Simulation summary

[optB88-vdW] Hf2ZrIn [P4/mmm] (remark: without LO-TO splitting): highest zone-center phonon frequency = 169 cm-1
[PET-MAD-S 1.6 (machine-learned potential)] AgPd [C2/m, No. 12] (remark: without LO-TO splitting): highest zone-center phonon frequency = 195 cm-1
[DFT-HSE06] Sc₃Al₂N₅ [C2/m, No. 12] (remark: without LO-TO splitting): highest zone-center phonon frequency = 758 cm-1
[DFT-PBEsol] rutile SnO₂ [P4₂/mnm, No. 136], +0.75% (100) biaxial strain (remark: without LO-TO splitting): highest zone-center phonon frequency = 727 cm-1; vs observed: unstrained SnO2 (P42/mnm): highest zone-centre phonon 781 cm⁻¹ (Raman)
[DFT-PBEsol] Ta4NiIr7 [C2/m], -2% biaxial strain in the (001) plane (remark: without LO-TO splitting): highest zone-center phonon frequency = 224 cm-1
[DFT-PBEsol] Rh₂NbW₃ [Fmm2, No. 42] (remark: without LO-TO splitting): highest zone-center phonon frequency = 339 cm-1
[DFT-PBEsol] PtVGe [P2₁/m, No. 11] (remark: without LO-TO splitting): highest zone-center phonon frequency = 316 cm-1
[MACE-MPA-0 (machine-learned potential)] Ga₃CuIn₂O₆ [C2/m, No. 12], -1.5% (001) biaxial strain (remark: without LO-TO splitting): highest zone-center phonon frequency = 608 cm-1